First-principles data

Within GW (G0W0@PBE), CuAu-ordered GaAlN2 (P-4m2) (+1.5% uniaxial strain along [001]) is found to have a theoretical lowest direct bandgap of 4.029 eV.
La2BeSb2S (P-6m2) (with the lattice vectors of BeLa2Sb2Se) was studied in DFT (PBE), where its theoretical lowest direct bandgap equals 0.614 eV.
CaSrSn2O6 (P4/mmm) was studied in r2SCAN meta-GGA, where its theoretical lowest direct bandgap equals 2.828 eV.
InB2N3 (Fmm2) was studied in PBE0@PBE, where its theoretical lowest direct bandgap equals 4.889 eV.
SnPbO2 (P4/nmm) was studied in HSE06@PBE, where its theoretical lowest direct bandgap equals 2.387 eV.
Within GW (G0W0@PBEsol), SnHfO4 (Cmmm) (+2.4% strain along [100], no Poisson relaxation) is found to have a theoretical lowest direct bandgap of 3.691 eV.
Ta3SbO10 (P4mm) was studied in DFT (PBE), where its theoretical lowest direct bandgap equals 1.159 eV.
NbCu3Se2S2 (Cmm2) ((001)-plane biaxial strain: -0.5%) was studied in GLLB-SC, where its theoretical lowest direct bandgap equals 2.933 eV.
gold(III) oxide (Fdd2) was studied in AM05, where its theoretical lowest direct bandgap equals 1.204 eV.
Within r2SCAN0, ScGa5N6 (P3m1) (with the lattice vectors of Ga5AlN6) is found to have a theoretical lowest direct bandgap of 4.440 eV.
Within DFT (PBEsol), a sheet of BiSbSe2Te (+1.5% biaxial strain in its plane) is found to have a theoretical lowest direct bandgap of 1.089 eV.
Within HSE06@PBE, a 2D sheet of GeBrI (biaxially strained in plane by +0.5%) is found to have a theoretical lowest direct bandgap of 3.512 eV.
Within r2SCAN meta-GGA, BaSrZrSnO6 (F-43m) is found to have a theoretical lowest direct bandgap of 4.767 eV.
Zn2MgO3 (Cmc21) (Cmc21 ordering, 44% unlike pairs) was studied in mBJ, where its theoretical lowest direct bandgap equals 3.247 eV. Measurements on Zn2MgO3 (alloy, P63mc) find a band gap of 3.99 eV (film, optical transmission).
Within DFT (PBE), InAlSb2 (R3m) (-3% uniaxial strain along [0001]) is found to have a theoretical lowest direct bandgap of 0.395 eV.
Within GW (G0W0@PBE), rock-salt NaF (Fm-3m) is found to have a theoretical lowest direct bandgap of 10.84 eV. Experimentally, NaF (Fm-3m) has a band gap of 11.0 eV.